Calculated properties

DFT-PBEsol predicts that Ti2InC (space group P63/mmc) (+2% biaxial strain in the (0001) plane) has a computed Eg of 0.0 eV. When unstrained Ti2InC (P63/mmc) is measured, the band gap is 0 eV (a metal, no gap). WC predicts that SbBN₂ (space group P-4m2) has a computed Eg of 0.0 eV. DFT-PBEsol predicts that Al₃P₂Sb (space group I-4m2) (-0.8% (001) biaxial strain) has a computed Eg of 0.8 eV. DFT-PBE gives zinc aluminum selenide (space group I-4) a computed Eg of 2.3 eV. Experiment gives ZnAl2Se4 (I-4) a band gap of 3.52 eV (at 13 K, by optical spectroscopy, on a single crystal).